PbSi4C5 [R3m, #160] by DFT (r2SCAN) -> me* 0.37 m0
TlGaIn2Te6 [P-6m2, #187] by DFT (PBEsol) -> volume 34.0 Å^3/atom
GeSi13 [R3m, #160], -2% uniaxial strain along [1-100] by DFT (PBE) -> a-axis lattice constant 3.827 Å, lattice parameter c 66.69 Å, calculated density 2.546 g/cm^3, average nearest-neighbor distance 2.353 Å, minimum first-shell coordination distance d_min of Ge 2.372 Å, first-shell Ge bond distance (max.) 2.421 Å
Hf3S5Se [P3m1, #156] by GW (G0W0 from PBE) -> calculated bandgap 1.22 eV [expt.: Hf3S5Se (alloy, P-3m1): band gap 1.73 eV (300 K, optical absorption edge)]